First-principles data

1. Al2SrSiO6 (space group C2/c, no. 15): DFT (r2SCAN) ω_max 1137 1/cm, highest Γ-point LO phonon wavenumber 1137 1/cm
2. Mn2NiLi2O6 (space group Cmce, no. 64): r2SCAN+U (remark: has imaginary modes) min. phonon freq. (imag. as negative) -147 1/cm, ω_max 690 1/cm, highest Γ-point LO phonon wavenumber 684 1/cm
3. ScPSe4 (space group P-1, no. 2), electron carriers: HSE06 with spin–orbit coupling thermoelectric power (TEP) at 600 K with doping of 1e+18 per cubic centimetre -603 μV/K, thermoelectric power (TEP) at 600 K with doping of 1e+19 per cubic centimetre -406 μV/K, thermoelectric power (TEP) at 600 K with doping of 1e+20 per cubic centimetre -211 μV/K, thermoelectric power (TEP) at 600 K with doping of 1e+21 per cubic centimetre -56 μV/K
4. MgZnTe2 (space group Cm), holes: HSE06 with spin–orbit coupling thermoelectric power (TEP) at room temperature with doping of 1e+18 per cubic centimetre 470 μV/K, thermoelectric power (TEP) at room temperature with doping of 1e+19 per cubic centimetre 282 μV/K, thermoelectric power (TEP) at room temperature with doping of 1e+20 per cubic centimetre 131 μV/K, thermoelectric power (TEP) at room temperature with doping of 1e+21 per cubic centimetre 35 μV/K
5. PtBa3O4 (space group I4/mmm, no. 139): DFT (r2SCAN) electronic contribution to the dielectric constant 5.02, refraction index 2.24, Δn 0.209, normal-incidence reflectance below the band gap 0.147, electronic contribution to the polarizability 19.9 Å³ per formula unit, highest polar LO phonon frequency 609 1/cm
6. Sr3LaMn2W2O12 (space group P1): r2SCAN+U square root of the a-axis mean-square displacement of O at 298 K 0.091 Å, b-axis RMS displacement of O at 298 K 0.094 Å, O c-axis RMS displacement at 298 K 0.093 Å
7. TaB (space group Cmcm, no. 63): DFT (r2SCAN) single-axis rms displacement u_rms (Ta, 298 K) 0.041 Å, single-axis rms displacement u_rms (B, 298 K) 0.060 Å
8. In2ZrBr6 (space group P4/mnc): r2SCAN and r2SCAN+rVV10 (remark: has imaginary modes) electronic contribution to the dielectric constant 4.87, refraction index 2.21, Δn 0.026, normal-incidence reflectance below the band gap 0.142, electronic contribution to the polarizability 38.0 Å³ per formula unit, highest polar LO phonon frequency 255 1/cm
9. Sn3As4 (space group P-43m, no. 215): r2SCAN+rVV10 constant-volume specific heat (Cv, 298 K) 0.254 J g⁻¹ K⁻¹
10. PdNdKO3 (space group C2/m, no. 12), temp. 300 K: DFT (r2SCAN) median velocity of phonons carrying heat along the worst-conducting direction 1.7 km/s, κ-weighted median phonon lifetime for transport along the least conductive direction 14 ps
11. LaCuW2O8 (space group P-1): DFT (r2SCAN) average volume per atom 13.6 Å^3/atom; vs measured: volume = 13.50 Å³/atom (diffraction)
12. Li7Ge2 (space group Cmmm), electrons: HSE06 with spin–orbit coupling thermoelectric power (TEP) at 900 K with doping of 1e+18 per cubic centimetre -8 μV/K, thermoelectric power (TEP) at 900 K with doping of 1e+19 per cubic centimetre -8 μV/K, thermoelectric power (TEP) at 900 K with doping of 1e+20 per cubic centimetre -7 μV/K, thermoelectric power (TEP) at 900 K with doping of 1e+21 per cubic centimetre -1 μV/K
13. La5O2NS4 (space group C2/m, no. 12), electron carriers: HSE06 with spin–orbit coupling thermoelectric power (TEP) at 900 K with doping of 1e+18 per cubic centimetre -679 μV/K, thermoelectric power (TEP) at 900 K with doping of 1e+19 per cubic centimetre -481 μV/K, thermoelectric power (TEP) at 900 K with doping of 1e+20 per cubic centimetre -286 μV/K, thermoelectric power (TEP) at 900 K with doping of 1e+21 per cubic centimetre -102 μV/K
14. AlCrMoO6 (space group P42nm): hybrid DFT (HSE06) electronic contribution to the dielectric constant 5.64, refraction index 2.37, Δn 0.110, normal-incidence reflectance below the band gap 0.166, electronic contribution to the polarizability 13.0 Å³ per formula unit
15. V3Sb2 (space group C2/m): DFT (r2SCAN) single-axis rms displacement u_rms (V, 0 K) 0.042 Å, single-axis rms displacement u_rms (Sb, 0 K) 0.035 Å
16. Cu2Ga2Te3S (space group C2): HSE06 with spin–orbit coupling Seebeck coefficient α (undoped, direction of maximum σ, T = 900 K) -434 μV/K, Seebeck coefficient α without doping (second most conductive axis, T = 900 K) -362 μV/K, Seebeck coefficient α without doping (third most conductive axis, T = 900 K) -209 μV/K
17. orthorhombic BaF2 (space group Pnma), electrons: r2SCAN with spin–orbit coupling thermoelectric power (TEP) at 600 K with doping of 1e+18 per cubic centimetre -557 μV/K, thermoelectric power (TEP) at 600 K with doping of 1e+19 per cubic centimetre -360 μV/K, thermoelectric power (TEP) at 600 K with doping of 1e+20 per cubic centimetre -178 μV/K, thermoelectric power (TEP) at 600 K with doping of 1e+21 per cubic centimetre -62 μV/K
18. La2CuAlS5 (space group Cmc21): r2SCAN with spin–orbit coupling thermoelectric power of the undoped crystal at 900 K -280 μV/K
19. Sr(BrO3)2·H2O (space group C2/c, no. 15), mobile holes (h⁺): r2SCAN with spin–orbit coupling (remark: The holes are so heavy that they may hop rather than move in bands, which the calculation assumes) thermoelectric power (TEP) at 900 K with doping of 1e+18 per cubic centimetre 849 μV/K, thermoelectric power (TEP) at 900 K with doping of 1e+19 per cubic centimetre 650 μV/K, thermoelectric power (TEP) at 900 K with doping of 1e+20 per cubic centimetre 452 μV/K, thermoelectric power (TEP) at 900 K with doping of 1e+21 per cubic centimetre 253 μV/K
20. FeCu2SiSe4 (space group I-42m, no. 121): r2SCAN and PBEsol+U position of the strongest infrared absorption band 381 1/cm, IR intensity of the most intense mode 631 km/mol, total infrared intensity 1254 km/mol, highest polar LO phonon frequency 405 1/cm
21. BaTa2O6 (space group P-31m): DFT (r2SCAN) hole polaron coupling constant (Froehlich alpha) 3.43, stabilisation energy of the hole polaron 227 meV, polaron effective mass mp* (holes) 2.5 m₀, mean longitudinal optical phonon energy 63 meV
22. Al2MnSeS3 (space group P1, no. 1), temp. 600 K: DFT (r2SCAN) lattice thermal conductivity along the a axis within a single 100 nm grain 2.3 W/(m K), lattice thermal conductivity along the b axis within a single 100 nm grain 2.4 W/(m K), intragranular κ_lat along the c axis (grain size 100 nm) 2.8 W/(m K)
23. Cr3AlMg2S8 (space group R-3m, no. 166), temp. 600 K: DFT (r2SCAN) lattice thermal conductivity along the a axis within a single 100 nm grain 5.2 W/(m K), lattice thermal conductivity along the b axis within a single 100 nm grain 5.2 W/(m K), intragranular κ_lat along the c axis (grain size 100 nm) 4.6 W/(m K)
24. PbFCl-type TbOCl, mobile holes (h⁺): r2SCAN with spin–orbit coupling thermoelectric power (TEP) at 600 K with doping of 1e+18 per cubic centimetre 792 μV/K, thermoelectric power (TEP) at 600 K with doping of 1e+19 per cubic centimetre 594 μV/K, thermoelectric power (TEP) at 600 K with doping of 1e+20 per cubic centimetre 399 μV/K, thermoelectric power (TEP) at 600 K with doping of 1e+21 per cubic centimetre 222 μV/K
25. Au2O7Se2 (space group Pba2, no. 32): r2SCAN+rVV10 percent a-axis strain at 1% volumetric strain 0.36, per cent change in b-axis length for a unit-cell volume change of 1 per cent -0.02, percent c-axis strain at 1% volumetric strain 0.66
26. Mg5CaS6 (space group C2/m, no. 12): DFT (r2SCAN) constant-volume specific heat (Cv, 298 K) 0.765 J g⁻¹ K⁻¹
27. Nd2Li2Si3 (space group Cmcm, no. 63): DFT (r2SCAN) room-temperature resistivity 56.0 μΩ·cm
28. ilmenite-type MnCoO3: PBEsol+U highest polar LO phonon frequency 651 1/cm
29. Ga3Ti5 (space group P6_3/mcm, no. 193): DFT (r2SCAN) average on-site force constant of Ti 134 N/m, average on-site force constant of Ga 147 N/m
30. NaZn2HP2O8 (space group P-1, no. 2): DFT (r2SCAN) electronic contribution to the dielectric constant 2.45, lattice contribution to the permittivity ε_latt 3.23, refraction index 1.56, Δn 0.035, normal-incidence reflectance below the band gap 0.048, electronic contribution to the polarizability 13.9 Å³ per formula unit
31. Ni2Nb4N (space group Fd-3m, no. 227): DFT (r2SCAN) niobium phonon band centre 190 1/cm, nickel phonon band centre 192 1/cm, nitrogen phonon band centre 545 1/cm
32. ZnCu2GeTeS3 (space group Cm, no. 8), temp. 300 K: DFT (r2SCAN) upper cut-off frequency enclosing 50% of the integrated spectral thermal conductivity κ(ω) for 100 nm grains 48 1/cm, upper cut-off frequency enclosing 90% of the integrated spectral thermal conductivity κ(ω) for 100 nm grains 105 1/cm